At the MACE-MPA-0 (machine-learned potential) level, Mn2Al2Ge (P-3m1) shows an elastic constant C44 of 64.96 GPa, a Hill-averaged Poisson ratio of 0.272, a longitudinal wave speed cL in a polycrystal of 5.792 km s⁻¹, a speed of sound (shear waves, polycrystal) of 3.241 km s⁻¹ and a Debye characteristic temperature from elastic data of 433.5 K.

At the PET-MAD-S 1.6 (machine-learned potential) level, LiPbSeI (R3m) shows an elastic constant C44 of 14.23 GPa, a Hill-averaged Poisson ratio of 0.267, a longitudinal wave speed cL in a polycrystal of 2.721 km s⁻¹, a speed of sound (shear waves, polycrystal) of 1.535 km s⁻¹ and a Debye characteristic temperature from elastic data of 165.8 K.

According to PET-OMAD-S (machine-learned potential), Sc5Al2N7 (R-3m) has an elastic constant C44 of 140.2 GPa, a Hill-averaged Poisson ratio of 0.220, a longitudinal wave speed cL in a polycrystal of 9.853 km s⁻¹, a speed of sound (shear waves, polycrystal) of 5.907 km s⁻¹ and a Debye characteristic temperature from elastic data of 893.4 K.

At the r2SCAN meta-GGA level, RuPdSi (F-43m) shows an elastic constant C44 of 42.35 GPa, a Hill-averaged Poisson ratio of 0.353, a longitudinal wave speed cL in a polycrystal of 5.854 km s⁻¹, a speed of sound (shear waves, polycrystal) of 2.786 km s⁻¹ and a Debye characteristic temperature from elastic data of 379.7 K.

At the MACE-MPA-0 (machine-learned potential) level, Ir3ZnGa2 (P4/mmm) shows an elastic constant C44 of 91.06 GPa, a Hill-averaged Poisson ratio of 0.353, a longitudinal wave speed cL in a polycrystal of 4.640 km s⁻¹, a speed of sound (shear waves, polycrystal) of 2.209 km s⁻¹ and a Debye characteristic temperature from elastic data of 306.5 K.

According to PET-MAD-S 1.6+D3(BJ) (machine-learned potential), CsSrTlCl6 (P312) has an elastic constant C44 of 6.58 GPa, a Hill-averaged Poisson ratio of 0.376, a longitudinal wave speed cL in a polycrystal of 2.383 km s⁻¹, a speed of sound (shear waves, polycrystal) of 1.063 km s⁻¹ and a Debye characteristic temperature from elastic data of 107.0 K.

At the DFT (PBEsol) level, SnSi7C8 (F-43m) shows an elastic constant C44 of 210.0 GPa, a Hill-averaged Poisson ratio of 0.188, a Vickers hardness predicted by an empirical model of 24.63 GPa, a longitudinal wave speed cL in a polycrystal of 10.45 km s⁻¹, a speed of sound (shear waves, polycrystal) of 6.479 km s⁻¹ and a Debye characteristic temperature from elastic data of 956.7 K.

At the PET-OMAD-S (machine-learned potential) level, CaMg2Sb2 (P-3m1) shows an elastic constant C44 of 28.77 GPa, a Hill-averaged Poisson ratio of 0.227, a longitudinal wave speed cL in a polycrystal of 4.345 km s⁻¹, a speed of sound (shear waves, polycrystal) of 2.582 km s⁻¹ and a Debye characteristic temperature from elastic data of 281.3 K. When CaMg2Sb2 (P-3m1) is measured, the longitudinal speed of sound is 4.33 km/s (polycrystal) and the transverse speed of sound is 2.716 km/s (polycrystal).

At the PET-OMat-S (machine-learned potential) level, LaSc3GaN5 (R3m) shows an elastic constant C44 of 53.01 GPa, a Hill-averaged Poisson ratio of 0.373, a longitudinal wave speed cL in a polycrystal of 6.462 km s⁻¹, a speed of sound (shear waves, polycrystal) of 2.912 km s⁻¹ and a Debye characteristic temperature from elastic data of 422.6 K.

According to N12, Au2CdSiTe4 (I-42m) has an elastic constant C44 of 25.20 GPa, a maximum zone-centre phonon frequency ω_max of the modelled cell of 336.2 cm^-1, a Hill-averaged Poisson ratio of 0.346, a longitudinal wave speed cL in a polycrystal of 3.218 km s⁻¹, a speed of sound (shear waves, polycrystal) of 1.561 km s⁻¹ and a Debye characteristic temperature from elastic data of 167.3 K.

At the SevenNet-l3i5 (machine-learned potential) level, ZrV2N (P4/nmm) shows an elastic constant C44 of 32.49 GPa, a Hill-averaged Poisson ratio of 0.341, a longitudinal wave speed cL in a polycrystal of 6.446 km s⁻¹, a speed of sound (shear waves, polycrystal) of 3.167 km s⁻¹ and a Debye characteristic temperature from elastic data of 444.5 K.

According to PET-OMat-S (machine-learned potential), CsKLiBi (R3m) has an elastic constant C44 of 2.67 GPa, a Hill-averaged Poisson ratio of 0.222, a longitudinal wave speed cL in a polycrystal of 1.922 km s⁻¹, a speed of sound (shear waves, polycrystal) of 1.148 km s⁻¹ and a Debye characteristic temperature from elastic data of 105.8 K.